Simulation summary

[WC] NaCl-type strontium telluride, (1 1 0) face, 11.9 Å thick film: electron affinity = 2.15 eV [observed: SrTe (Fm-3m): electron affinity = 2.4 eV (temperature dependence of conductivity and thermionic emission)]
[HSE06@PBE] beta-germanium nitride (space group P63/m, no. 176), (0001) face, 4.7 Å thick film: electron affinity = 5.60 eV
[PET-OMat-S (machine-learned potential)] rock-salt lead telluride (space group Fm-3m, no. 225): shear modulus (Hill average) = 17.68 GPa, Young's modulus (Hill average) = 45.80 GPa, elastic constant C11 = 90.25 GPa, elastic constant C12 = 10.86 GPa, elastic constant C44 = 9.57 GPa, Poisson's ratio (Hill average) = 0.295 [observed: shear modulus = 21.1 GPa (300 K, from measured sound speeds, ultrasonic pulse-echo), Young's modulus = 58 GPa, C11 = 107.5 GPa (single crystal), C12 = 7.7 GPa (altaite, 298 K), C44 = 13.22 GPa (rock salt, 300 K), Poisson's ratio = 0.27 (cubic, polycrystal, 293 K)]
[r2SCAN] monoclinic Cd3Os4Si3 (space group C2/m, no. 12), neutral Cd_Os (next to 5 Cd, 4 Os and 4 Si), supercell size: 30 atoms: density of states within about 0.4 eV of the Fermi level = 0.465 states/eV per atom
[PBE] tetragonal AlN2Sc (space group P4/mmm, no. 123), (1 1 0) face, 8.7 Å thick film: electron affinity = 2.25 eV
[PBE+D3] rhombohedral Br2CsK (space group R-3m, no. 166), neutral O_i, 28-atom supercell, referenced to the pure elements: formation energy = 0.80 eV
[PBE] vacancy-ordered double perovskite Cs2TeCl6 (space group Fm-3m), (111) surface, 18.7 Å film: theoretical smallest direct gap = 2.848 eV
[PBEsol] trigonal MoN2W (space group P-3m1, no. 164), Nb_W, sublattice concentration 1/9: substitution energy = -1.64 eV
[rev-vdW-DF2] orthorhombic SSeSn2 (space group Amm2, no. 38), two-dimensional crystal, 4-layer (remark: doubtful): electron effective mass = 0.09 m_e
[r2SCAN] trigonal GeSi2 (space group P3m1, no. 156), (11-20) face, H-capped slab of thickness 3.9 Å: ionization potential = 5.18 eV
[vdW-DF2] hexagonal Mo3S8W (space group P-6m2, no. 187): theoretical widest gap near the Fermi level = 0.786 eV, theoretical gap between filled and empty levels = 0.786 eV
[PBEsol] trigonal MoO9TeW (space group P3m1, no. 156): volume = 13.6 Å³/atom
[PBEsol] hexagonal Cu6NiPt (space group P-6m2, no. 187): volume = 11.8 Å³/atom
[PBEsol] TiSiN2O (space group Cm): highest zone-centre vibration of the computed cell = 1027 cm⁻¹, hole mass (harmonic mean over directions) = 1.522 m_e
[r2SCAN] orthorhombic HfN3TiV (space group Imm2, no. 44), (0 1 0) face, 4.4 Å thick film (remark: doubtful): magnetic moment = 0.19 μB/atom
[PBEsol] β-silicon nitride, O_N (site 2 of 2), sublattice concentration 1/16: lattice constant a = 7.580 Å, lattice constant c = 2.968 Å, mean distance from the doped site to its 3 nearest neighbours = 1.802 Å, change in volume per atom = 0.647 %